YCo5 (P6/mmm), +1% uniaxial strain along [11-20]
functional: DFT-PBEsol
electronic density of states near the Fermi level (within about 0.2 eV): 1.578 states/eV per atom
spin polarization ratio near the Fermi energy: -76.85 %
highest spin moment of any atom: 1.470 μB
strain energy per atom: 0.584 meV atom⁻¹
stress along the uniaxial loading direction (positive for tension): 1.434 GPa
measured: unstrained YCo5 (P6/mmm): ordered moment 1.48 μB (for Co, 290 K, neutron powder diffraction)